Calculated properties

With r²SCAN+rVV10, we obtain for Li₂O₂Pd (Immm, #71) an average volume per atom of 10.2 Å3/atom. When it is measured, the volume is 10.41 Å³/atom (diffraction).
With PBE, we obtain for BaZnSi2O6 (I4/m) an average volume per atom of 14.1 Å3/atom.
With PBE, we obtain for Cs₂HgO₂ (I4/mmm, #139) an average volume per atom of 30.0 Å3/atom. In the lab, it shows a volume of 27.46 Å³/atom (diffraction).
With r2SCAN, we obtain for BeLi₃O₃Rb (Cmmm, #65) an average volume per atom of 10.5 Å3/atom.
With r2SCAN, we obtain for Au₆Ca₂Zn₁₁ (R3̄m, #166) an average volume per atom of 16.9 Å3/atom.
Calculations on Ni5Zr3Te6 (P31m) with r²SCAN+rVV10 yield an average volume per atom of 21.4 Å3/atom.
With r²SCAN+rVV10, we obtain for F₃PbTl (Pna2₁, #33) an average volume per atom of 19.1 Å3/atom.
Calculations on cesium tellurite (P31m, #157) with r²SCANh yield an average volume per atom of 24.6 Å3/atom.
With r2SCAN, we obtain for AlAuSc (Pnma, #62) (treated as non-magnetic) an average volume per atom of 18.5 Å3/atom.
With r²SCAN+rVV10, we obtain for NaSe₂Tl (I4̄2d, #122) an average volume per atom of 30.8 Å3/atom.
Calculations on AuLuO₂ (P6₃/mmc, #194) with PBE yield an average volume per atom of 16.1 Å3/atom.
Calculations on Ba₄Cl₂S₃ (C2/m, #12) with r2SCAN yield an average volume per atom of 37.2 Å3/atom.
Calculations on LiNiVF7 (C2) with r²SCAN+U yield an average volume per atom of 11.0 Å3/atom.
With r2SCAN, we obtain for Rb3Pt4Tl2In (Cmmm) an average volume per atom of 29.3 Å3/atom.
Calculations on B₅Ca₃Ru₆ (P6̄m2, #187) with r2SCAN yield an average volume per atom of 13.8 Å3/atom.
With r²SCAN+rVV10, we obtain for BiCl₆Cs₂Rb (Fm3̄m, #225) an average volume per atom of 37.5 Å3/atom.
Calculations on Ge₆PtTm₂ (Amm2, #38) with r2SCAN yield an average volume per atom of 19.6 Å3/atom.
Calculations on AuBiNiSn (P2₁/m, #11) (treated as non-magnetic) with r2SCAN yield an average volume per atom of 21.0 Å3/atom.
Calculations on Li₃Ni₄O₈Sb (C2/m, #12) with r²SCAN+U yield an average volume per atom of 9.4 Å3/atom.
Calculations on Au₃KS₂ (R3̄m, #166) with HSEsol yield an average volume per atom of 29.7 Å3/atom.
Calculations on O₄S₅ (P1, #1) with rev-vdW-DF2 yield an average volume per atom of 16.9 Å3/atom.
With r²SCAN+U+rVV10, we obtain for lithium manganese oxide (Imma, #74) an average volume per atom of 10.0 Å3/atom. Measurements on LiMn2O4 (Fd-3m) find a volume of 10.01 Å³/atom (diffraction).
Calculations on PaRuSb (F4̄3m, #216) with r2SCAN yield an average volume per atom of 23.4 Å3/atom.
Calculations on Ca₂N₃P (Cmce, #64) with r2SCAN yield an average volume per atom of 12.5 Å3/atom.
With PBE, we obtain for zinc blende gallium phosphide an average volume per atom of 20.9 Å3/atom. In the lab, it shows a volume of 20.24 Å³/atom (diffraction).
Calculations on NbVBr6 (R-3) with r²SCAN+U yield an average volume per atom of 27.6 Å3/atom.
With r2SCAN, we obtain for Y2Ni2In (P4/mbm) an average volume per atom of 19.9 Å3/atom.
Calculations on Ga₂GeMgMn₂ (P4/nmm, #129) with r²SCAN+rVV10 yield an average volume per atom of 16.4 Å3/atom.
Calculations on La2NiO4 (I4/mmm) with PBE+U yield an average volume per atom of 13.8 Å3/atom. When it is measured, the volume is 13.52 Å³/atom (diffraction).
With r²SCAN+U+rVV10, we obtain for AgCl₆CoRb₂ (P4/mmm, #123) an average volume per atom of 24.7 Å3/atom.
With r²SCAN+rVV10, we obtain for YMn2O5(OH) (P21) an average volume per atom of 10.1 Å3/atom.
With r²SCAN+U, we obtain for NaO₆SiV₂ (C2, #5) an average volume per atom of 11.4 Å3/atom.